LC-ωPBE predicts that GeSi13 [R3m, No. 160] has a theoretical smallest direct gap of 6.571 eV.
GGA-PBEsol predicts that Rb2Ag2ThO4 [C2/m, No. 12] has a theoretical smallest direct gap of 2.361 eV.
r²SCAN+rVV10+SOC gives ordered CaSn0.5Ge0.5As2 [I-4, No. 82] a theoretical smallest direct gap of 1.204 eV.
rev-vdW-DF2 gives ordered CuIn0.5Al0.5SSe [P1, No. 1] a theoretical smallest direct gap of 0.356 eV.
RS-DDH predicts that ordered Mg0.75Cd0.25O [Imm2, No. 44] has a theoretical smallest direct gap of 4.567 eV.
r²SCAN predicts that rhombohedral KNbO3 [R3m] (+1.5% uniaxial strain along [1-100]) has a theoretical smallest direct gap of 3.420 eV.
r²SCAN+D3(BJ) gives ZrTi2SnS8 [P2/m, No. 10] (+0.75% isotropic strain within the (001) plane) a theoretical smallest direct gap of 0.628 eV.
HSE12s gives Mg2ZnS3 [P-3m1, No. 164] (same cell size and shape as Mg2ZnSe3) a theoretical smallest direct gap of 2.985 eV.
DD-PBE0+SOC predicts that orthorhombic Ba2In2O5 ((001) biaxial strain, ε∥ = +2%, ε⊥ = 0) has a theoretical smallest direct gap of 2.668 eV. Experiment gives Ba2In2O5 (Ima2) an optical gap of 2.94 eV (at an unstated temperature, by diffuse reflectance spectroscopy, on a polycrystal).
HISS gives YLiS2 [P2/m, No. 10] a theoretical smallest direct gap of 3.815 eV.
PBEsol+D3(BJ) gives Li2SiS3 [Imm2] a theoretical smallest direct gap of 1.508 eV.
vdW-DF-C09 gives MgMoN2 [P63/mmc, No. 194] (+1% [0001] uniaxial strain) a theoretical smallest direct gap of 1.696 eV.
sX-LDA predicts that half-Heusler HfCoBi [F-43m] has a theoretical smallest direct gap of 1.713 eV.
HSE gives CsSiSe3 [P-1, No. 2] a theoretical smallest direct gap of 2.529 eV.
HSE gives PbGe3O8 [P2/m, No. 10] (same cell size and shape as SnGe3O8) a theoretical smallest direct gap of 2.547 eV.
LDA gives In2GaP2As [I-4m2, No. 119] (+1.5% isotropic strain within the (001) plane) a theoretical smallest direct gap of 0.419 eV.
HSE predicts that ordered Ga0.5Al0.5As [P2/m, No. 10] has a theoretical smallest direct gap of 0.790 eV.
HSE gives ordered In0.75Ga0.25Te0.25S0.75 [Pm, No. 6] ((001) biaxial strain, ε∥ = +1.5%, ε⊥ = 0) a theoretical smallest direct gap of 2.060 eV.
HSE gives MgCdO2 [Pmmn] a theoretical smallest direct gap of 3.095 eV and a hole mass (harmonic mean over directions) of 1.194 m_e.
r²SCAN gives GeS2 [I-42d, No. 122] a theoretical smallest direct gap of 3.160 eV.
LDA predicts that zinc-blende BeSe [F-43m] has a theoretical smallest direct gap of 4.434 eV. In the lab, it shows a smallest direct gap of 5.5 eV (zincblende, direct gap at zone centre).
r²SCAN0 predicts that LaTeF [P63/mmc] has a theoretical smallest direct gap of 2.586 eV.
revPBE0 predicts that half-Heusler TiPtGe (+2% [111] uniaxial strain) has a theoretical smallest direct gap of 3.171 eV.
DD-PBE0 predicts that KN3 [R-3m, No. 166] has a theoretical smallest direct gap of 8.072 eV.